Computed values

VMoP2F2 (P-6m2, no. 187) by r²SCAN+rVV10 => ΔH_f -0.77 eV atom⁻¹
TlScS2 (P63/mmc, no. 194), (10-10) biaxial strain, ε = -1% by r²SCAN => V/N 22.9 Å3/atom
ordered In0.25Al0.75As0.25P0.75 (Cm, no. 8) by GGA-PBEsol (remark: doubtful) => conduction-band effective mass 0.33 m₀
RuNi (P4/mmm), -1.5% uniaxial strain along [100] by DFT-LDA => min. optical phonon freq. at Γ (imag. as negative) 185.6 1/cm
NbTa2C3 (I4/mmm, no. 139), +4.5% [100]/[001] shear strain by GGA-PBE => electronic DOS in a window of about ±0.2 eV centered on the Fermi energy 0.286 states/eV per atom, ΔE vs. the undeformed cell 12.68 meV/atom, shear stress component 7.998 GPa
ordered In0.5Ga0.5N (P3m1, no. 156), (0001) biaxial strain, ε = -1.5% by r²SCAN => V/N 13.2 Å3/atom
clausthalite (PbSe) by HSE => calculated band-gap energy 0.88 eV; vs experiment: band gap = 0.26 eV (295 K, optical absorption edge)
TaAlBa2O6 (P4/mmm, no. 123) by PET-OMat-S (machine-learned potential) => V/N 13.2 Å3/atom
NbFeAs2Cl2 (P-6m2, no. 187), (0001) biaxial strain, ε = +2% by r²SCAN+rVV10 => calculated band-gap energy 0.00 eV
cassiterite (SnO2), at 8 GPa by LDA (VWN) => conduction-band effective mass 0.19 m₀; vs experiment: SnO2 (P42/mnm) at ambient pressure: electron mass = 0.3 m_e (density-of-states)
Al5CuNiPt2 (P3m1, no. 156), -1.5% axial strain in the [0001] direction by GGA-PBEsol => calculated band-gap energy 0.00 eV
Be3Na2S4 (P-6m2, no. 187), (0001) biaxial strain, ε = -1.2% by rSCAN => conduction-band effective mass 0.54 m₀
GaIn5Se5S (P3m1, no. 156), -1.5% axial strain in the [1-100] direction by PBE+D3(BJ) => cell parameter a 3.933 Å, cell length c 24.67 Å, density 5.328 g/cm3, avg. NN distance r_NN 2.604 Å, shortest Se–neighbor distance in the first coordination shell 2.523 Å, distance from Se to its farthest first-shell neighbor 2.646 Å
ZrLi4S3O (Cmc21, no. 36), -1.6% axial strain in the [100] direction by GGA-PBE => cell parameter a 9.619 Å, b-axis lattice constant 8.837 Å, cell length c 7.452 Å, density 2.424 g/cm3, avg. NN distance r_NN 2.154 Å, shortest O–neighbor distance in the first coordination shell 1.973 Å
WTiO4 (I-4m2, no. 119), lattice fixed to that of NbWO4 by r²SCAN => electronic DOS in a window of about ±0.2 eV centered on the Fermi energy 0.380 states/eV per atom
perovskite MnRbF3 (Pm-3m, no. 221) by GGA-PBEsol => conduction-band effective mass 0.47 m₀